{"compound": "BaFe2N4O14", "space_group": "C2/c", "method": "HLE17", "remark": "doubtful", "net spin moment [Bohr magnetons per atom]": 0.00}
{"compound": "cubic Ga1 Mn2 Nb1", "space_group": "Fm-3m", "system": "keeping the MoMn2Ga lattice", "method": "DFT-PBEsol", "elastic-constant Debye temperature TD [K]": 508.6}
{"compound": "trigonal C1 V2", "space_group": "P-3m1", "system": "uniaxial strain ε = +2.4% along [0001]", "method": "DFT-PBEsol", "atomic volume [A^3/atom]": 10.7, "experiment": "unstrained C1 V2 (Pbcn): volume 10.99 Å³/atom (diffraction)"}
{"compound": "tetragonal ordered In0.8Ga0.2Sb", "space_group": "I-4", "system": "+2.25% shear deformation between [001] and [100]", "method": "CHGNet 0.3.0+D3(BJ) (machine-learned potential)", "E_strain [meV atom⁻¹]": -1.144, "shear stress [GPa]": -0.017}
{"compound": "triclinic ordered InAs0.5P0.5", "space_group": "P1", "method": "GFN1-xTB (tight binding)", "atomic volume [A^3/atom]": 27.2}
{"compound": "NbNi4Co", "space_group": "F-43m", "method": "DFT (LDA)", "mean density of states in a window of roughly ±0.2 eV centred on EF [states/eV per atom]": 1.052, "spin polarisation in the vicinity of the Fermi level [%]": -46.91, "maximum site-projected spin moment [μ_B]": 1.188}
{"compound": "monoclinic Cd1 Pb4 Te5", "space_group": "C2/m", "system": "P = 6 GPa", "method": "hybrid DFT (HSE06)", "calculated energy gap [eV]": 0.43}
{"compound": "LaInS2", "space_group": "R-3m", "system": "+3% biaxial strain in the (0001) plane", "method": "DFT (r2SCAN)", "remark": "doubtful", "electron band mass [m₀]": 0.90}
{"compound": "monoclinic ordered GeSe0.75Te0.25", "space_group": "Pm", "system": "uniaxial strain ε = +0.8% along [010]", "method": "evGW@r2SCAN", "calculated smallest direct gap [eV]": 1.206}
{"compound": "orthorhombic ordered LaZn3Si0.5Ge0.5", "space_group": "Amm2", "method": "hybrid DFT (HSE06)", "atomic volume [A^3/atom]": 19.4}
{"compound": "orthorhombic Al6 Cu1 Mo2 Ni1", "space_group": "Amm2", "method": "PET-OMat-S (machine-learned potential)", "remark": "without LO-TO splitting", "highest-frequency Γ mode without LO–TO splitting [cm-1]": 385}
{"compound": "tetragonal K2 Mg1 Se4 Si1", "space_group": "I-42m", "method": "PET-OMat-S (machine-learned potential)", "remark": "without LO-TO splitting", "highest-frequency Γ mode without LO–TO splitting [cm-1]": 414}